Computed values

Formula & Space group & System & Theory & Result & expt. \\
\hline
indium bismuth selenide (InBi$_4$Se$_7$) & No. 164 & - & rVV10 & bulk modulus B 38 GPa & - \\
Co$_2$InAsP & No. 42 & at the lattice parameters of MgCo$_2$AsP & HISS & electronic density of states near the Fermi level (within about 0.2 eV) 0.456 states/eV per atom & - \\
NbFe$_2$Au$_8$ intermetallic & No. 12 & - & HSE & theoretical band gap E$_g$ 0.00 eV & - \\
Sr2Co2In & Immm & spins ferromagnetic & r2SCAN+rVV10 & formation energy 0.10 eV/atom & - \\
VRh$_2$ intermetallic & No. 139 & - & r²SCAN & formation energy -0.33 eV/atom & - \\
ordered BaMg$_{0.75}$Zn$_{0.25}$ & No. 123 & - & DFT-LDA & bulk modulus B 21 GPa & - \\
thallium gallium aluminum antimonide (Tl$_3$GaAlSb$_5$) & No. 44 & - & GGA-PBEsol & formation energy 0.08 eV/atom & - \\
B2 PbS & - & external pressure of 3 GPa & r²SCAN & electronic density of states near the Fermi level (within about 0.2 eV) 0.255 states/eV per atom; mean Fermi velocity ⟨v$_F$⟩ 4.433 10⁵ m/s & - \\
PbLiTeF & No. 129 & - & HSE & theoretical band gap E$_g$ 1.77 eV & - \\
ZrTiFe$_7$ intermetallic & No. 8 & - & GGA-PBEsol & formation energy -0.18 eV/atom & - \\
Zr$_3$GeO$_8$ & No. 121 & -1.6% [001] uniaxial strain & r²SCAN & volume per atom 10.9 Å3/atom & unstrained Zr3GeO8 (I-42m): volume 10.91 Å³/atom (diffraction) \\
titanium zirconium molybdenum selenide (Ti$_2$ZrMoSe$_8$) & No. 12 & (100) biaxial strain, ε = +3% & HSE & magnetic moment per atom 0.17 μB/atom & - \\